Computed values

formula; symmetry; case; functional; remark; result; measured
PrPt4In; F-43m; ε_biax = +0.5% in the (001) plane; DFT-PBEsol; -; net magnetization 0.33 Bohr magnetons per atom; -
Sr3MgNb2O9; P-3m1; on the lattice of Ba3MgNb2O9; HSE06@PBE; -; calculated bandgap 4.61 eV; -
CsRbH2; R-3m; -; PET-MAD-S 1.6 (machine-learned potential); -; heat of formation -0.23 eV per atom; -
LaAgOS; P3m1; shear strain of +2.25% between the [1-100] and [0001] directions; PW91; -; calculated E_g (direct) 0.169 eV; -
BiSbS3; -; sheet, on the lattice of BiSbSe3; DFT-HSE06; doubtful; E_vac − E_VBM 6.57 eV; -
Hf3Zr4Sn; Pmm2; +1.5% strain applied along the [001] axis; RPBE; -; average DOS within approximately ±0.2 eV of the Fermi level 0.964 states/eV per atom; -
BiNbSe4; P-6m2; ε_biax = -3.6% in the (0001) plane; PBE+D3(BJ); -; volume per atom 22.9 Å³/atom; -
HfTaNbZrO8; Cmm2; +2% strain applied along the [100] axis; DFT-r2SCAN; -; volume per atom 12.5 Å³/atom; -
Li2HfO3; C2/c; -; DFT (LDA); -; effective mass of electrons 0.63 m₀; -
zincblende BeS; -; -; r2SCAN+D4; -; bulk modulus B_0 100 GPa; bulk modulus 105 GPa
SnZn3O4; P3m1; -; MACE-MPA-0 (machine-learned potential); -; volume per atom 13.8 Å³/atom; -
Ti8Al4CN3; P2/m; +2% biaxial strain in the (001) plane; DFT-PBE; -; "strain energy 9.887 meV per atom; ⟨σ_∥⟩ (tension positive) 5.742 GPa"; -
B4AlNAs4; R3m; -; DFT-PBEsol; -; calculated bandgap 0.64 eV; -
HfTiN2; P-6m2; shear strain of +0.75% between the [11-20] and [1-100] directions; DFT-r2SCAN; doubtful; average electron speed at the Fermi level 4.203 10⁵ m/s; -
Ga4PAs3; P-43m; lattice parameters set to In4PAs3 values; PET-OMat-S (machine-learned potential); -; lowest zone-center optical phonon frequency (negative if imaginary) 80.54 1/cm; -
LiPb; P-6m2; -; DFT-PBEsol; -; average DOS within approximately ±0.2 eV of the Fermi level 0.351 states/eV per atom; -
SbNbCl8; Cmmm; -; DFT-PBE; -; calculated bandgap 0.78 eV; -
BePdF6; R-3; ε_biax = -2.4% in the (0001) plane; HSE06@PBE; -; calculated bandgap 3.68 eV; -
SnSiO4; Fmmm; -; MACE-MPA-0 (machine-learned potential); -; lowest zone-center optical phonon frequency (negative if imaginary) -171.9 1/cm; -
KF; Fm-3m; -; DFT-PBEsol; without LO-TO splitting; highest phonon wavenumber at q = 0 (without LO–TO splitting) 183 1/cm; highest zone-centre phonon 185.8 cm⁻¹
Hf2ZrTiO8; P-42m; ε_biax = +0.75% in the (001) plane; PET-OMat-S (machine-learned potential); -; volume per atom 11.1 Å³/atom; -
Ti2NbN3; P-3m1; -; rSCAN; -; average DOS within approximately ±0.2 eV of the Fermi level 0.432 states/eV per atom; -
Cs2Co3O4; C2/c; -; PBE+U; -; net magnetization 0.00 Bohr magnetons per atom; -
PtBrCl; Cc; -; DFT (LDA); -; bulk modulus B_0 29 GPa; -